Computed values

| Formula | Space group | Functional | Bulk elastic modulus [GPa] | measured |
|---|---|---|---|---|
| In2Rh5Sc3 | R-3m | r2SCAN meta-GGA | 162 | - |
| TiLi2O3 | C2/c | r2SCAN meta-GGA | 135 | - |
| LuLiK2Cl6 | Fm-3m | r2SCAN+rVV10 | 28 | - |
| PtSi2As2 | Cc | r2SCAN+rVV10 | 125 | - |
| NaAcS2 | I41/amd | r2SCAN+rVV10 | 44 | - |
| Ir2Si | Pnma | r2SCAN meta-GGA | 303 | - |
| In2RhLa | Cmcm | r2SCAN meta-GGA | 81 | - |
| BiPdEu | Pnma | r2SCAN meta-GGA | 66 | - |
| Al4IrEuSi2 | P4/mmm | DFT (PBE) | 96 | - |
| BeYB | P63/mmc | r2SCAN meta-GGA | 114 | - |
| HgCdAl4O8 | F-43m | r2SCAN meta-GGA | 193 | - |
| SnAlAgS4 | Imma | r2SCAN meta-GGA | 79 | - |
| VMnFeSi | P4/nmm | DFT (PBE) | 254 | - |
| HgSb2Se4 | C2/m | r2SCAN+rVV10 | 28 | - |
| Fe2CaO4 | Cmcm | r2SCAN+U | 179 | Fe2CaO4 (Pnma): bulk modulus 159 GPa (single crystal, single-crystal X-ray diffraction under pressure) |
| BiAgEu | Pnma | r2SCAN meta-GGA | 46 | - |